* tetragonal BaMnO2S [#123]: CHGNet 0.3.0 (machine-learned potential) G_VRH 38.56 GPa, Hill Young's modulus E_H 101.1 GPa, C11 176.1 GPa, C12 114.3 GPa, C13 36.72 GPa, C33 121.4 GPa
* trigonal ordered CuS0.5Se0.5 [#156]: PET-MAD-S 1.6 (machine-learned potential) G_VRH 18.80 GPa, Hill Young's modulus E_H 52.54 GPa, C11 104.8 GPa, C12 71.15 GPa, C13 72.69 GPa, C33 130.8 GPa
* Zn3SeTe2 [C222]: MACE-MPA-0 (machine-learned potential) G_VRH 21.69 GPa, Hill Young's modulus E_H 56.58 GPa, maximum zone-centre phonon frequency ω_max of the modelled cell 194.4 1/cm, total energy with respect to the I-4m2-ordered phase -4.008 meV per atom
* hexagonal CdZn2Te3 [#186]: Stillinger-Weber (force field) G_VRH 20.60 GPa, Hill Young's modulus E_H 54.31 GPa, C11 84.48 GPa, C12 38.21 GPa, C13 32.14 GPa, C33 75.57 GPa
* tetragonal MoGeSi [#107]: PET-OMat-S (machine-learned potential) G_VRH 140.8 GPa, Hill Young's modulus E_H 333.1 GPa, C11 325.4 GPa, C12 112.5 GPa, C13 81.18 GPa, C33 376.8 GPa
* Mg2Hg4S5Se [P3m1]: PET-OMat-S (machine-learned potential) G_VRH 16.16 GPa, Hill Young's modulus E_H 43.71 GPa, C11 71.44 GPa, C12 40.85 GPa, C13 34.75 GPa, C33 79.96 GPa
* rhombohedral CaHgC2O6 [#148]: SevenNet-0 (machine-learned potential) G_VRH 14.08 GPa, Hill Young's modulus E_H 39.79 GPa, C11 122.5 GPa, C12 91.72 GPa, C13 58.64 GPa, C33 74.24 GPa
* wurtzite GaAs [P63mc], on the lattice of AlAs: GFN1-xTB (tight binding) G_VRH 32.24 GPa, Hill Young's modulus E_H 87.00 GPa, C11 143.6 GPa, C12 79.45 GPa, C13 61.55 GPa, C33 173.6 GPa [experiment: unstrained GaAs (F-43m): shear modulus 46.6 GPa; unstrained GaAs (zincblende, F-43m): Young's modulus 120.4 GPa (isotropic polycrystal average)]
* rhombohedral ordered Sc0.4Ga0.2Al0.4N [#160]: PET-OMAD-S (machine-learned potential) G_VRH 66.99 GPa, Hill Young's modulus E_H 177.1 GPa, C11 282.8 GPa, C12 109.5 GPa, C13 94.19 GPa, C33 330.4 GPa
* monoclinic LuTaO4 [#4]: MACE-MPA-0 (machine-learned potential) G_VRH 90.98 GPa, Hill Young's modulus E_H 235.5 GPa, ν_H 0.294, aggregate compressional wave velocity V_P 5.638 km/s, speed of sound (shear waves, polycrystal) 3.044 km/s, Debye characteristic temperature from elastic data 443.9 K
* AlNbO4 [P21/c]: SevenNet-l3i5 (machine-learned potential) G_VRH 115.9 GPa, Hill Young's modulus E_H 301.3 GPa, ν_H 0.300, aggregate compressional wave velocity V_P 8.779 km/s, speed of sound (shear waves, polycrystal) 4.690 km/s, Debye characteristic temperature from elastic data 732.3 K
* rhombohedral ZnSiO3 [#155]: rigid-ion Morse (force field) G_VRH 73.58 GPa, Hill Young's modulus E_H 198.6 GPa, C11 344.7 GPa, C12 187.6 GPa, C13 110.4 GPa, C33 473.1 GPa
* tetragonal Hg3S2Te [#119]: WC G_VRH 14.10 GPa, Hill Young's modulus E_H 39.12 GPa, C11 85.17 GPa, C33 63.96 GPa, C44 20.81 GPa, speed of sound (shear waves, polycrystal) 1.355 km/s
* TiNiSi [P-62m]: SevenNet-0 (machine-learned potential) G_VRH 38.98 GPa, Hill Young's modulus E_H 108.7 GPa, C11 218.5 GPa, C12 142.0 GPa, C13 157.6 GPa, C33 188.4 GPa
* hexagonal InGa2P3 [#186]: GFN1-xTB (tight binding) G_VRH 35.23 GPa, Hill Young's modulus E_H 90.84 GPa, C11 119.4 GPa, C12 49.56 GPa, C13 39.27 GPa, C33 153.4 GPa
* trigonal PbSi11 [#156]: MACE-MPA-0 (machine-learned potential) G_VRH 36.36 GPa, Hill Young's modulus E_H 94.38 GPa, C11 132.3 GPa, C12 49.01 GPa, C13 47.85 GPa, C33 146.5 GPa
* tetragonal ordered ZrVGe0.5Si0.5 [#99]: PET-OMat-S (machine-learned potential) G_VRH 52.52 GPa, Hill Young's modulus E_H 140.8 GPa, C11 178.8 GPa, C12 168.6 GPa, C13 87.02 GPa, C33 282.4 GPa
* monoclinic ZrGeO4 [#13]: MACE-MPA-0 (machine-learned potential) G_VRH 31.11 GPa, Hill Young's modulus E_H 87.57 GPa, ν_H 0.407, aggregate compressional wave velocity V_P 6.353 km/s, speed of sound (shear waves, polycrystal) 2.512 km/s, Debye characteristic temperature from elastic data 362.4 K
* hexagonal TaMoCo4 [#187]: MACE-MPA-0 (machine-learned potential) G_VRH 84.71 GPa, Hill Young's modulus E_H 225.1 GPa, C11 347.1 GPa, C12 161.6 GPa, C13 155.2 GPa, C33 330.3 GPa
* trigonal CuAlO2 [#156]: SevenNet-0 (machine-learned potential) G_VRH 25.09 GPa, Hill Young's modulus E_H 70.26 GPa, C11 184.0 GPa, C12 106.9 GPa, C13 85.94 GPa, C33 144.1 GPa
* tetragonal ordered In0.25Ga0.25Al0.5Sb [#115]: PET-OMat-S (machine-learned potential) G_VRH 24.25 GPa, Hill Young's modulus E_H 61.32 GPa, C11 79.03 GPa, C12 17.08 GPa, C13 32.93 GPa, C33 66.13 GPa
* CsCl-type CsBr: DFT-PBEsol G_VRH 9.54 GPa, Hill Young's modulus E_H 23.84 GPa, C11 31.27 GPa, C12 8.24 GPa, C44 8.40 GPa [experiment: shear modulus 8.8 GPa (cubic, polycrystal, 293 K), Young's modulus 22.2 GPa (polycrystal, 300 K, Hill average computed from single-crystal elastic constants), C11 30.7 GPa, C12 8.4 GPa (single crystal, 293 K, ultrasonic), C44 7.5 GPa (CsCl structure, single crystal, 298 K, adiabatic, ultrasonic)]
* Cu2ClBr [P3m1]: PET-MAD-S 1.6 (machine-learned potential) G_VRH 10.85 GPa, Hill Young's modulus E_H 30.56 GPa, C11 69.20 GPa, C12 49.60 GPa, C13 43.91 GPa, C33 88.86 GPa
* monoclinic Co2PdNi [#11]: EAM (force field) G_VRH 54.57 GPa, Hill Young's modulus E_H 148.0 GPa, ν_H 0.356, aggregate compressional wave velocity V_P 5.019 km/s, speed of sound (shear waves, polycrystal) 2.376 km/s, Debye characteristic temperature from elastic data 346.2 K